r2SCAN+D3(BJ) run on triclinic C9H5N (P-1) finished: cell volume per atom = 11 Å³/atom; vs lab value: volume 11.57 Å³/atom (173 K, diffraction)
PET-MAD-S 1.6 (machine-learned potential) run on TaP (P-62m) finished: cell volume per atom = 18 Å³/atom
optPBE-vdW run on monoclinic As4Te5 (P21/m) finished: cell volume per atom = 35 Å³/atom
DFT (r2SCAN) run on SnGe3C10 (R3m) finished: cell volume per atom = 10 Å³/atom
DFT (r2SCAN) run on Ti2PtCuAl2 (P-6m2), -0.8% uniaxial strain along [1-100] finished: cell volume per atom = 15 Å³/atom
DFT (r2SCAN) run on monoclinic ordered Ge0.5Sn0.5O2 (C2) finished: cell volume per atom = 19 Å³/atom
LAK run on rock-salt InAs (Fm-3m) finished: cell volume per atom = 24 Å³/atom; vs lab value: InAs (F-43m): volume 27.79 Å³/atom (diffraction)
DFT (PBEsol) run on rhombohedral V2Ta3Mo2C7 (R3m) finished: cell volume per atom = 10 Å³/atom
r2SCAN+D3(BJ)-ATM run on hexagonal V2CSb (P63/mmc), +4.5% biaxial strain in the (0001) plane finished: cell volume per atom = 14 Å³/atom
r2SCAN+D4 run on monoclinic C2H6Zn (P21/c), at 2 GPa finished: cell volume per atom = 8 Å³/atom
DFT (PBEsol) run on trigonal Ag2NiSn (P3m1) finished: cell volume per atom = 17 Å³/atom
DFT (r2SCAN) run on rhombohedral TlSbSeTe (R3m) finished: cell volume per atom = 32 Å³/atom
MACE-MPA-0 (machine-learned potential) run on hexagonal Rb2KAs (P63/mmc), +0.5% biaxial strain in the (0001) plane finished: cell volume per atom = 42 Å³/atom
PET-OMat-S (machine-learned potential) run on tetragonal Y2CoNi4Si3 (P-4m2), at 2 GPa finished: cell volume per atom = 15 Å³/atom
DFT (r2SCAN) run on Ti6RuGa2 (P-62m) finished: cell volume per atom = 16 Å³/atom
DFT (r2SCAN) run on monoclinic AgSiBi2Te4 (P2/m), at 2 GPa finished: cell volume per atom = 28 Å³/atom
DFT (PBEsol) run on chalcopyrite AuInS2 finished: cell volume per atom = 24 Å³/atom
mBEEF run on La4Au3Pb (Pmm2) finished: cell volume per atom = 29 Å³/atom
DFT (PBEsol) run on rhombohedral BiGa2FeO6 (R3) (remark: not the ground state) finished: cell volume per atom = 11 Å³/atom
DFT (r2SCAN) run on Pb2CdSnS4 (Imm2) finished: cell volume per atom = 25 Å³/atom
DFT (LDA) run on NiAs-type IrSn, at 6 GPa finished: cell volume per atom = 18 Å³/atom; vs lab value: IrSn (P63/mmc) at ambient pressure: volume 19.05 Å³/atom (diffraction)
DFT (r2SCAN) run on tetragonal NiPtRu6 (P4/nmm) finished: cell volume per atom = 13 Å³/atom
DFT (LDA) run on trigonal MnTe2 (P-3m1) finished: cell volume per atom = 24 Å³/atom; vs lab value: MnTe2 (Pa-3): volume 27.89 Å³/atom (diffraction)
optB88-vdW run on rhombohedral ScBi2Se4 (R-3m) finished: cell volume per atom = 28 Å³/atom
PBEsol+U+D3(BJ) run on Rb2Li4UO6 (P-3m1) finished: cell volume per atom = 13 Å³/atom
SevenNet-l3i5 (machine-learned potential) run on orthorhombic Fe2CoNiGe8 (Immm) finished: cell volume per atom = 17 Å³/atom
hybrid DFT (HSE06) run on hexagonal InGaS3 (P61), at 4.5 GPa finished: cell volume per atom = 22 Å³/atom
SevenNet-l3i5 (machine-learned potential) run on Ti7Ni6 (R-3m) finished: cell volume per atom = 14 Å³/atom
DFT (r2SCAN) run on trigonal ordered Mg0.5Hg0.5S0.875Se0.125 (P3m1) finished: cell volume per atom = 25 Å³/atom
DFT (PBEsol) run on trigonal RaMnSO6 (P312), at 6 GPa finished: cell volume per atom = 12 Å³/atom
DFT (PBEsol) run on Ba2CaRuSe6 (I4/m), +2.4% biaxial strain in the (001) plane finished: cell volume per atom = 28 Å³/atom
DFT (LDA) run on PbSe (I-43m) finished: cell volume per atom = 50 Å³/atom; vs lab value: PbSe (Fm-3m): volume 28.45 Å³/atom (120 K, diffraction)